DFT-r2SCAN run on ScAuGe in P63mc finished: B_0 = 112 GPa
DFT-r2SCAN run on ThMg2Si2 (102) surface in P4/mmm, tetragonal finished: specific surface energy = 1.16 J m⁻²
DFT-r2SCAN run on cristobalite-type boron phosphate finished: heat of formation = -2.48 eV/atom
DFT-r2SCAN run on Lu2Ir2Al in Immm finished: calculated density = 13.21 g/cc, formation energy ΔE_cp relative to the most competing phases = -14 meV atom⁻¹, E_coh = 6.35 eV/atom, density of states at the Fermi level = 0.38 per eV per atom
DFT-r2SCAN run on Mg26FeO27 in Fm-3m, cubic finished: calculated density = 3.72 g/cc, formation energy ΔE_cp relative to the most competing phases = 11 meV atom⁻¹, E_coh = 5.24 eV/atom
DFT-PBEsol run on BaAlGeH in P3m1, trigonal finished: calculated density = 4.78 g/cc
r2SCAN+rVV10 run on Mo2OsB2 in Pnnm, (110) surface finished: specific surface energy = 3.38 J m⁻²
r2SCAN+rVV10 run on LaRhIn2 in Cmcm, orthorhombic finished: average volume per atom = 22.9 Å³ per atom [observed: volume 22.85 Å³/atom (diffraction)]
r2SCAN+rVV10 run on BaGaGeH (01-11) surface in P3m1, trigonal (remark: may be polar) finished: specific surface energy = 1.01 J m⁻²
DFT-r2SCAN run on ZrOs in Pm-3m, (110) surface finished: specific surface energy = 2.53 J m⁻²
DFT-r2SCAN run on ThMg2Sn2 in P4/mmm, tetragonal finished: average volume per atom = 25.6 Å³ per atom
r2SCAN+rVV10 run on CaRhSn2 (041) surface in Cmcm, orthorhombic finished: work function φ = 3.75 eV